Compound  Space group  Case  Method  Remark  Result  experiment
germanium(II) fluoride  P2₁2₁2₁  (100)-plane biaxial strain: +1%  rev-vdW-DF2  -  longest distance from F to its first shell of neighbours 1.921 Å; strain normal to the (100) plane -1.118 %  -
La₂ScAlO₆  P4/mmm  under an applied pressure of 7.5 GPa  PET-MAD-S 1.6 (machine-learned potential)  -  volume 11.5 Å³/atom  -
Ge3N4  P31c  +2% uniaxial strain along [0001], other dimensions held  GGA-PBE  -  uniaxial stress, positive in tension 5.880 GPa  -
AlSb  I-4m2  -  HSEsol  -  theoretical band gap 0.00 eV  AlSb (F-43m): band gap = 1.6 eV
L12 TiPd₃  -  -  WC  -  volume 14.5 Å³/atom  volume = 13.94 Å³/atom (diffraction)
CaHgOS  P6₃mc  -  mBJ  -  hole mass (harmonic mean over directions) 0.766 m_e  -
TaCr2  P63/mmc  at 15 GPa  GGA-PBEsol  -  density of states within about 0.4 eV of the Fermi level 0.921 states/eV per atom  -
SrAu₂  P6/mmm  (0001)-plane biaxial strain: -1.5%  GGA-PBE  -  density of states within about 0.2 eV of the Fermi level 0.336 states/eV per atom; mean Fermi velocity 7.901 10⁵ m/s; energy relative to the unstrained cell 5.277 meV/atom; mean in-plane stress, positive in tension -2.051 GPa  -
WMoCo₆  P6̄m2  +1% strain applied along the [0001] axis  EAM (force field)  -  volume 12.2 Å³/atom  -
Sc₂InGaO₆  P3̄m1  -  MACE-MPA-0+D3(BJ) (machine-learned potential)  -  volume 12.4 Å³/atom  -
SnSiO₄  P3̄m1  -  GGA-PBE  doubtful  hole mass (harmonic mean over directions) 2.416 m_e  -
LaYO3  C2/m  -3% biaxial strain in the (001) plane  r²SCAN  -  theoretical band gap 4.29 eV  -
SnSi₃O₈  C2/m  (010)-plane biaxial strain: -1%  rigid-ion Morse (force field)  -  energy relative to the unstrained cell 2.759 meV/atom; mean in-plane stress, positive in tension -4.888 GPa  -
In₃Ga₂AlAs₆  P3m1  -  PET-OMat-S+D3(BJ) (machine-learned potential)  -  elastic constant C44 24.51 GPa; Poisson's ratio (Hill average) 0.291; Vickers hardness (empirical estimate) 4.386 GPa; longitudinal speed of sound in a polycrystal 4.362 km/s; transverse speed of sound in a polycrystal 2.370 km/s; elastic Debye temperature 266.7 K  -
Fe₂CoPd  P4/mmm  (001)-plane biaxial strain: -4.5%  PET-OMat-S (machine-learned potential)  -  energy relative to the unstrained cell 15.06 meV/atom; mean in-plane stress, positive in tension -3.974 GPa  -
alpha-manganous sulfate  -  (100) plane strained biaxially by +1.5%, remaining dimensions unchanged  LDA  -  mean electron effective mass 1.95 m_e  -